Mn8Sn (I4/mmm) by DFT (LDA) => theoretical E_gap 0.0 eV
hafnium silicon selenide (#129) by hybrid DFT (HSE06) => theoretical E_gap 0.0 eV
C₆H₈B₂O₄ (#2), (010) in-plane biaxial strain of +2.4% by HSE06+D3 => theoretical E_gap 4.4 eV
C₄H₉PO₄Se (#7), under 4 GPa by HSE06+D3 => theoretical E_gap 5.1 eV
YPdGeSi (#63) by r²SCAN+rVV10 => theoretical E_gap 0.0 eV
C₆Cl₂N₂S₄ (#14), (001) in-plane biaxial strain of +1.2% by DD-PBE0 => theoretical E_gap 2.1 eV
V4Ni3 (P6/mmm) by DFT (PBEsol) => theoretical E_gap 0.0 eV
stannite Cu₂HgGeS₄ (#121) by MVS => theoretical E_gap 0.9 eV; vs lab value: Cu2HgGeS4 (high-temperature orthorhombic, Pmn21): band gap = 1.6 eV
BiN2F5 (Immm), +1.5% biaxial strain in the (100) plane by evGW0@r²SCAN => theoretical E_gap 7.3 eV
C4H11NO2S (Pmn21) by HSE06+D3 => theoretical E_gap 7.8 eV
Cr₃FeCo₄ intermetallic (#10) by DFT (PBEsol) => theoretical E_gap 0.0 eV
Mg₃Pb₃Cu₄In₄ intermetallic (#8), ordered Cm structure with 38% unlike-atom pairs by DFT (LDA) => theoretical E_gap 0.0 eV
Sc3Rh2Pt (P4/mmm), -3% biaxial strain in the (001) plane by HISS => theoretical E_gap 0.0 eV
MnPt7Si2 (I4/mmm) by SCAN => theoretical E_gap 0.0 eV
Cd₂PbSiSb₄ (#121) by hybrid DFT (HSE06) => theoretical E_gap 0.0 eV
beta-vanadia (#11) by vdW-DF-C09 => theoretical E_gap 1.4 eV; vs lab value: V2O5 (orthorhombic Pmmn): optical gap = 2.08 eV (powder, 300 K, UV-vis diffuse reflectance)